Computed values

SnGe3Se3S (space group Amm2, No. 38); HSE06; lattice constant a: 4.026 Å; lattice constant b: 8.059 Å; lattice constant c: 11.48 Å; density: 5.398 g/cm³; mean distance to the nearest neighbour: 2.587 Å; mean distance from S to its 6 nearest neighbours: 2.836 Å
indium(III) oxide (space group C2/m, No. 12); r²SCAN; lattice constant a: 12.14 Å; lattice constant b: 3.313 Å; lattice constant c: 6.876 Å; density: 6.949 g/cm³; mean distance to the nearest neighbour: 2.090 Å; β of the conventional cell: 106.3 °; vs expt.: In2O3 (D5_3, Ia-3): density = 7.179 g/cm³
rhombohedral Sb2Te3 (space group R-3m); r2SCAN+rVV10; lattice constant a: 4.283 Å; lattice constant c: 30.97 Å; vs expt.: a = 4.26 Å (rhombohedral tetradymite type)
chalcopyrite AgGaS2 (space group I-42d), Cr substituting for Ag, 1 in 8; r²SCAN; lattice constant a: 5.733 Å; lattice constant c: 10.42 Å; mean distance from the doped site to its 4 nearest neighbours: 2.483 Å; change in volume per atom: -0.427 %